DFT results

1. ordered Hf0.25Zr0.75O2 (space group No. 121), neutral point defect H_i, 24-atom cell, from the pure elements: DFT (PBEsol) formation enthalpy 2.61 eV
2. (010) W2MoGeSi5 surface (space group No. 8), 4.5 Å film: r2SCAN meta-GGA work function Φ 4.53 eV
3. scandium aluminum nitride (Sc2AlN3) (space group No. 71), neutral point defect V_Sc, 30-atom cell, from the pure elements: PET-OMat-S (machine-learned potential) formation enthalpy 8.79 eV
4. HfZr2CN2 (space group No. 71), neutral point defect V_N, 30-atom cell, from the pure elements: DFT (PBE) formation enthalpy 3.20 eV
5. inverse spinel MgGa2O4 (space group No. 74), neutral point defect Ga_Mg, 28-atom cell, from the pure elements: r2SCAN meta-GGA formation enthalpy 3.95 eV
6. zinc-blende GaP (space group F-43m): DFT (PBE) bulk modulus B0 78 GPa [measured: bulk modulus 88.7 GPa (zincblende)]
7. InGaTe2 (space group I222): DFT-LDA (remark: doubtful: the cell and its end members may not have kept one structure) E_mix (ref. InTe and GaTe, both I4/mcm) 8.217 meV atom⁻¹
8. calcium manganese oxide (Ca2Mn3O8) (space group No. 12): TPSS max. atomic spin moment ms 2.766 μ_B [measured: ordered moment 2 μB (for Mn, 4 K, neutron powder diffraction)]